Computed values

Task: estimate the PET-OMat-S (machine-learned potential) result for epsilon-Ag3Sn (space group Pmmn, No. 59) (+2% biaxial strain in the (100) plane).
Answer: strain energy per atom 3.722 meV/atom and avg. in-plane stress (+ = tension) 1.396 GPa

Task: estimate the DFT (PBEsol) result for alpha-lead dioxide (space group Pbcn, No. 60) (at 8 GPa).
Answer: volume per atom 12.6 Å³ per atom
As measured, PbO2 (Pbcn) at ambient pressure has a volume of 13.49 Å³/atom (diffraction).

Task: estimate the WC result for PuCo2Si2 (space group Fmmm, No. 69).
Answer: net magnetization 0.00 Bohr magnetons per atom

Task: estimate the r2SCAN+D3(BJ) result for C12H32N2O9 (space group C2, No. 5).
Answer: computed Eg (direct) 5.462 eV